DFT results

| formula | space group | case | method | remark | result | experiment |
|---|---|---|---|---|---|---|
| SnGeSe3 | P-31m | Bi substituting for Sn, 1 in 6 | rev-vdW-DF2 | - | substitution energy -0.07 eV | - |
| PbCdI4 | C2/m | Al substituting for Cd, 1 in 6 | r2SCAN+D3(BJ) | - | length of lattice vector a 15.90 Å; b 4.386 Å; c-axis length 7.754 Å; average distance from the impurity site to the 6 nearest atoms 2.984 Å; ΔV/V (per-atom volumes) -0.674 % | - |
| Ni2AgAl3 | P3m1 | (11-20) surface, 6.9 Å film | LDA | doubtful: it includes the strain energy of another functional's geometry | surface energy per unit area 1.59 J m-2 | - |
| Fe2O3 | #167 | (0001)-oriented surface, film 6.6 angstroms in thickness | r²SCAN | doubtful | E_vac − E_F 4.23 eV | work function 5.4 eV (α, single crystal, (0001) face, polished and annealed) |
| GaSr2SbP | #11 | (010)-oriented surface, film 8.8 angstroms in thickness | GGA-PBEsol | - | EA 3.24 eV | - |
| AlGaAsSb | #8 | Ge_Ga defect (site 1 of 3), 1 out of 9 | HSE | - | calculated E_gap (HOMO-LUMO) 0.000 eV | - |
| In5Sr | #191 | - | TM | doubtful: it includes the strain energy of another functional's geometry | ΔH_f -0.25 eV/atom | - |
| WMoPt4 | - | (110) film, about 8 Å thick, with Ti for the outermost Mo | HSE12s | - | E_vac − E_F 4.84 eV | - |
| rock-salt LiI | - | (110)-oriented surface, film 8.4 angstroms in thickness | r2SCAN+rVV10 | - | EA 1.84 eV | LiI (Fm-3m): electron affinity 1.4 eV |
| HfTeHI | #160 | freestanding sheet, 2-layer | SCAN | - | electron effective mass m* 1.41 m_e | - |
| PdBaS2 | #63 | - | GGA-PBEsol | - | Hill-averaged shear modulus G_H 17.73 GPa; Young's modulus E in the Hill approximation 47.22 GPa; Poisson's ratio from the Hill-averaged bulk and shear moduli 0.332; isotropic aggregate V_P 3.689 km/s; aggregate shear-wave velocity V_S 1.851 km/s; Debye characteristic temperature from elastic data 212.2 K | - |
| Cu3Au | #139 | - | PET-MAD-S 1.6 (machine-learned potential) | - | ΔH_f -0.03 eV/atom | Cu3Au (Pm-3m): formation enthalpy -28.45 kJ/mol (quoted from Orr) |